First-principles data

PBE+U run on trigonal Cu2BiMn3O8 (space group P31c) finished: formation energy = -1.58 eV/atom
PBE+D3(BJ) run on hexagonal WVS2Se2 (space group P-6m2), -1% uniaxial strain parallel to [1-100] finished: mean transverse strain = 0.194 %
MACE-MPA-0 (machine-learned potential) run on orthorhombic Nb2O5 (space group Pbam) finished: volume = 17.7 Å³/atom [measured: Nb2O5 (C2/c): volume = 11.91 Å³/atom (diffraction)]
GLLB-SC run on monoclinic ordered Sn1.5Ge1.5N4 (space group C2), +0.5% uniaxial strain parallel to [100] (remark: doubtful) finished: hole mass (harmonic mean over directions) = 1.528 m_e
GGA-PBEsol run on rhombohedral GaVC2 (space group R3m) (remark: doubtful) finished: computed band gap = 0.56 eV
PBE+U run on orthorhombic K2Co2Zn4O7 (space group Pnnm) finished: largest spin moment on one atom = 2.630 μB
GGA-PBEsol run on monoclinic YNbO4 (space group P21), +0.75% uniaxial strain parallel to [001] finished: volume = 11.8 Å³/atom [measured: unstrained YNbO4 (C2/c): volume = 12.22 Å³/atom (diffraction)]
GGA-PBE run on zinc blende CdTe, -4.5% uniaxial strain parallel to [111] finished: computed band gap = 0.52 eV [measured: unstrained CdTe (F-43m): band gap = 1.5 eV (bulk)]